Calculated properties

Calculations on InGaAl2O6 (Cm) (-1% biaxial strain in the (010) plane) with DFT (PBEsol) yield a volume per atom of 11 Å³ per atom. Experimentally, unstrained BN (P63/mmc) has a volume of 9.04 Å³/atom (diffraction). Calculations on h-boron nitride (P63/mmc) (+2.4% uniaxial strain along [1-100]) with r2SCAN+rVV10 yield a volume per atom of 9 Å³ per atom. With DFT (PBE), we obtain for β-MgPd3 (Pm-3m) a volume per atom of 16 Å³ per atom. Calculations on monoclinic Ge8SSe4Te3 (Pm) with r2SCAN+rVV10 yield a volume per atom of 25 Å³ per atom. With DFT (PBE), we obtain for rhombohedral ZrV3N4 (R-3m) (at 2 GPa) a volume per atom of 10 Å³ per atom. In experiments on NiF2 (P42/mnm), the volume is 11.11 Å³/atom (diffraction). With PBEsol+U, we obtain for rutile-type nickel fluoride a volume per atom of 11 Å³ per atom. Calculations on triclinic NaLiCu2O4 (P-1) (+1% biaxial strain in the (010) plane) with DFT (PBE) yield a volume per atom of 11 Å³ per atom. Calculations on hexagonal Pd3Ni3GeSi2 (P-6) (+1.6% biaxial strain in the (0001) plane) with DFT (PBEsol) yield a volume per atom of 13 Å³ per atom. Calculations on tetragonal Nb2MoRu9 (P4/mmm) (at 4 GPa) with MACE-MPA-0 (machine-learned potential) yield a volume per atom of 15 Å³ per atom. Calculations on trigonal Hf2S3Te (P3m1) with rVV10 yield a volume per atom of 24 Å³ per atom. With DFT (PBE), we obtain for monoclinic Hg4SnGeSe8 (C2) (+2.4% uniaxial strain along [010]) a volume per atom of 30 Å³ per atom. Measurements on CdP4 (P21/c) find a volume of 20.67 Å³/atom (diffraction). Calculations on monoclinic CdP4 (cadmium tetraphosphide) (P21/c) with r2SCAN meta-GGA yield a volume per atom of 21 Å³ per atom. Calculations on orthorhombic Ta2AsP (Imm2) (+0.75% uniaxial strain along [100]) with DFT (PBE) yield a volume per atom of 17 Å³ per atom. With r2SCAN meta-GGA, we obtain for hexagonal RbAu4Tl6 (P-6m2) a volume per atom of 27 Å³ per atom. Calculations on trigonal NaAgCl2 (P-3m1) (-0.75% biaxial strain in the (0001) plane) with PET-MAD-S 1.6 (machine-learned potential) yield a volume per atom of 22 Å³ per atom. With PBE+D3(BJ), we obtain for hexagonal ReSSe (P-6m2) a volume per atom of 18 Å³ per atom. With PET-OMAD-S (machine-learned potential), we obtain for ZrWTaC3 (P3m1) a volume per atom of 11 Å³ per atom. Calculations on cubic BaPtP (P213) with DFT (PBEsol) yield a volume per atom of 23 Å³ per atom. Calculations on hexagonal LiCu3In2 (P63/mmc) with MACE-MPA-0 (machine-learned potential) yield a volume per atom of 19 Å³ per atom. In the lab, unstrained InN (P63mc) shows a volume of 15.39 Å³/atom (diffraction). With SevenNet-l3i5 (machine-learned potential), we obtain for InN (indium nitride) (+1.5% biaxial strain in the (0001) plane) a volume per atom of 16 Å³ per atom. Calculations on monoclinic CuCd2GaSe4 (Cm) with MACE-MPA-0 (machine-learned potential) yield a volume per atom of 26 Å³ per atom. Calculations on CoNi2Cu (P4mm) (-3% biaxial strain in the (001) plane) with DFT (PBE) yield a volume per atom of 11 Å³ per atom. With PET-MAD-S 1.6 (machine-learned potential), we obtain for AgGaOS (Pmm2) (-1.2% biaxial strain in the (010) plane) a volume per atom of 17 Å³ per atom. Calculations on monoclinic TaPtS4 (P2/m) with DFT-LDA yield a volume per atom of 19 Å³ per atom.